DFT results

K2EuGeSe5 (P21/c); B3LYP; Eu spin moment: 6.93 μB
orthorhombic SiSe2 (Ibam), after r2SCAN+rVV10 structural relaxation; QSGW; theoretical minimum vertical gap between the valence and conduction bands: 4.29 eV
312 MAX phase Ti3GeC2; PBEsol, Reuss's bound at 300 K, on the crystal relaxed again in that; bulk modulus B0: 182 GPa [experiment: bulk modulus = 186 GPa (300 K, ultrasonic pulse echo)]
hexagonal La2O2S (P-3m1); rVV10; a: 4.084 Å; c-axis length: 6.998 Å [experiment: a = 4.051, c = 6.943 Å (hexagonal)]
rhombohedral TiF3 (R-3c); r2SCAN+D4; heat of formation: -3.67 eV per atom [experiment: formation enthalpy = -1435.5 kJ/mol (298.15 K)]
lacunar spinel GaV4Se8 (F-43m); B3LYP; V spin moment: 1.82 μB
Eu3S4 (I-43d); DFT-LDA; Eu spin moment: 6.39 μB
LaSbS2Br2 (P21/c); r2SCAN, corrected for spin-orbit coupling; heat of formation: -1.52 eV per atom